Computed values

wurtzite GaN (P6_3mc)
functional: GGA-PBE
volume: 12 Å³ per atom
measured: volume = 11.52 Å³/atom (diffraction)

W2RbO6 (Fm-3m), +3% biaxial strain in the (001) plane
functional: SevenNet-l3i5 (machine-learned potential)
volume: 14 Å³ per atom